Computed values

| Crystal | Space group | Theory | Remark | net magnetic moment μ [Bohr magnetons per atom] | lab value |
|---|---|---|---|---|---|
| LiAgMnBr4 | P2/m | r2SCAN+U+rVV10 | - | 0.00 | - |
| RuCoFeGe | No. 129 | r²SCAN | - | 1.25 | RuCoFeGe (F-43m): saturation moment per atom = 1.25 μB (5 K, isothermal magnetisation) |
| Ir3La2Si | No. 166 | GGA-PBE | - | 0.00 | - |
| lithium thioantimonate | No. 152 | r²SCAN | - | 0.00 | - |
| NbNiF6 | No. 2 | r2SCAN+U | - | 0.00 | - |
| BeLiBO3 | No. 20 | r²SCAN | - | 0.00 | - |
| sodium lanthanum sulfide | No. 14 | r²SCAN | - | 0.00 | - |
| KSiF5 | No. 131 | GGA-PBE | - | 0.00 | - |
| LaNi2Ru3 | P6/mmm | GGA-PBEsol | - | 0.00 | - |
| Ba3Na2C6S4 | No. 166 | r2SCAN+rVV10 | - | 0.00 | - |
| Cs3SbS4 | I-43m | r²SCAN | - | 0.00 | - |
| LiBF4 | Pmn21 | PBE0 | - | 0.00 | - |
| AlCa3Sb3 | No. 64 | r2SCAN+rVV10 | - | 0.00 | - |
| holmium oxybromide | No. 129 | r2SCAN+rVV10 | 4f moments left out | 0.00 | - |
| VAuO4 | No. 84 | GGA-PBE | - | 0.00 | - |
| NiCo4TiHf2B2 | No. 127 | r²SCAN | - | 0.32 | - |